Calculated properties

DFT-LDA run on Ni2TlSe2 (space group I4/mmm), (101) surface, 11.0 Å film finished: computed band gap = 0.00 eV [measured: bulk Ni2TlSe2 (I4/mmm): band gap 0 eV (metallic, no gap)]
HSE06 hybrid DFT run on orthorhombic PbZn3SSe3 (space group Pmm2) finished: computed band gap = 1.39 eV
SevenNet-0 (machine-learned potential) run on hexagonal sodium gallium silicide (NaGaSi) (space group P6_3/mmc) finished: shear modulus (Hill average) = 14.33 GPa, Young's modulus (Hill average) = 37.19 GPa, elastic constant C11 = 84.79 GPa, elastic constant C12 = 42.77 GPa, elastic constant C13 = 9.52 GPa, elastic constant C33 = 31.55 GPa
vdW-DF2 run on tetragonal YNbO4 (space group I41/a) (remark: doubtful: it includes the strain energy of another functional's geometry) finished: formation energy = -3.58 eV per atom
DFT (PBEsol) run on orthorhombic lanthanum palladium gold arsenide (La2Pd3AuAs4) (space group C222), Zr_{La} defect, 1 of 6 replaced finished: lattice constant a = 6.355 Å, lattice constant b = 6.387 Å, lattice constant c = 9.545 Å, mean distance from the doped site to its 18 nearest neighbours = 3.348 Å, change in volume per atom = -0.971 %
HSE06 hybrid DFT run on tetragonal Rb2SiH5F (space group I4mm) finished: computed widest gap near the Fermi level = 3.927 eV, computed gap between filled and empty levels = 3.927 eV
r2SCAN meta-GGA run on rhombohedral titanium tantalum niobium carbide (Ti3TaNb3C7) (space group R3m) finished: formation energy = -0.88 eV per atom
DFT (PBEsol) run on hexagonal molybdenum nitride (MoN) (space group P6_3/mmc), Ge_{Mo} defect (site 1 of 2), 1 of 16 replaced finished: density of states within about 0.4 eV of the Fermi level = 0.403 states/eV per atom